With MACE-MPA-0 (machine-learned potential), we obtain for tetragonal HfRh2Pt intermetallic in P4/mmm an average volume per atom of 15.8 A^3/atom.
Calculations on tetragonal BeCdPb2Bi4 intermetallic in I-4 with HSE yield an average volume per atom of 35.5 A^3/atom.
As measured, CsNdO2 (P63/mmc) has a volume of 20.03 Å³/atom (diffraction). Calculations on rhombohedral cesium neodymium oxide (CsNdO2) in R-3m with HSE yield an average volume per atom of 20.0 A^3/atom.
With optB86b-vdW, we obtain for TaNb2WP4 in Pmm2 an average volume per atom of 15.5 A^3/atom.
With rVV10, we obtain for monoclinic ordered Si0.5Ge0.5S in Cm an average volume per atom of 23.5 A^3/atom.
With GGA-PBEsol, we obtain for tetragonal MnPtCu2 intermetallic in I4/mmm (+1.5% axial strain in the [110] direction) an average volume per atom of 12.9 A^3/atom.
With MACE-MPA-0 (machine-learned potential), we obtain for YAlN2 in I-42d an average volume per atom of 13.0 A^3/atom.
With HSE, we obtain for La3Y2LuSb3P3 in Cm an average volume per atom of 28.2 A^3/atom.
With r²SCAN, we obtain for BSi2As in I-42d (-0.75% biaxial strain in the (001) plane) an average volume per atom of 16.1 A^3/atom.
Calculations on tetragonal strontium titanium antimonide (SrTiSb) in I4/mmm with r²SCAN (remark: doubtful: a missing or small moment may come from starting with too little spin, or none) yield an average volume per atom of 27.7 A^3/atom.
Calculations on CoPdNi4 in Cmmm (+0.75% biaxial strain in the (001) plane) with EAM (force field) yield an average volume per atom of 11.7 A^3/atom.
Calculations on tetragonal CsRbZn2Bi2 intermetallic in P4mm with MACE-MPA-0 (machine-learned potential) yield an average volume per atom of 36.4 A^3/atom.
With BEEF-vdW, we obtain for orthorhombic ordered In0.5Al0.5Sb in Pmmn an average volume per atom of 26.5 A^3/atom.
Calculations on orthorhombic CaAg3Ga2 intermetallic in Cmmm with HSE yield an average volume per atom of 20.0 A^3/atom.
Calculations on rhombohedral magnesium hafnium oxide (MgHfO3) in R3c with r²SCAN yield an average volume per atom of 11.4 A^3/atom.
Calculations on orthorhombic Ag2ZnSiS2Te2 in Fmm2 with HSE yield an average volume per atom of 25.5 A^3/atom.
Calculations on tetragonal Ta3Mn intermetallic in P4/mmm with rSCAN yield an average volume per atom of 16.1 A^3/atom.
With PET-OMat-S (machine-learned potential), we obtain for tetragonal Cs2MgSiTe4 in I-42m an average volume per atom of 39.8 A^3/atom.
Experimentally, Mg2Si (Fm-3m) has a volume of 21.34 Å³/atom (diffraction). Calculations on cubic Mg2Si with WC yield an average volume per atom of 21.3 A^3/atom.
With PET-OMAD-S (machine-learned potential), we obtain for rhombohedral ordered Ga0.5Al0.5P in R3m an average volume per atom of 20.3 A^3/atom.
Calculations on monoclinic barium calcium silver sulfide (BaCaAg4S4) in C2/m with r²SCAN yield an average volume per atom of 22.5 A^3/atom.
With GGA-PBEsol, we obtain for tetragonal CuZn2BS4 in I-4 an average volume per atom of 16.3 A^3/atom.
With GGA-PBEsol, we obtain for orthorhombic Hf3CO2 in Immm (-2% (001) biaxial strain) an average volume per atom of 11.6 A^3/atom.
Calculations on Pt5Al3 in Cmmm with r²SCAN yield an average volume per atom of 14.6 A^3/atom.
Calculations on tetragonal CdZn4STe4 in I-4 with AM05 yield an average volume per atom of 27.9 A^3/atom.
With vdW-DF-cx, we obtain for hexagonal scandium indium sulfide (ScInS2) in P63/mmc an average volume per atom of 21.7 A^3/atom.
With PET-MAD-S 1.6 (machine-learned potential), we obtain for tetragonal scandium gallium aluminum nitride (Sc2GaAlN4) in P4/mmm (under 5 GPa) an average volume per atom of 10.0 A^3/atom.
In experiments on AuZn3 (Pm-3n), the volume is 15.43 Å³/atom (diffraction). With HSE12s, we obtain for AuZn3 in P63/mmc an average volume per atom of 15.4 A^3/atom.
With GGA-PBEsol, we obtain for CsKRb2Ag4Te4 in I4mm an average volume per atom of 31.6 A^3/atom.
Calculations on rhombohedral ordered AlP0.25As0.75 in R3m (under 6 GPa) with GFN1-xTB (tight binding) yield an average volume per atom of 20.0 A^3/atom.
Calculations on tetragonal sodium barium platinum oxide (Na2BaPtO4) in I-4m2 with AM05 yield an average volume per atom of 15.5 A^3/atom.
Experiment gives MgNb2O6 (Pbcn) a volume of 11.31 Å³/atom (diffraction). With HSE12s+SOC, we obtain for MgNb2O6 in C2/m (remark: doubtful: the cells may differ in a second way, such as a distortion that only some of them made, so their differences needn't come from the stated change) an average volume per atom of 12.2 A^3/atom.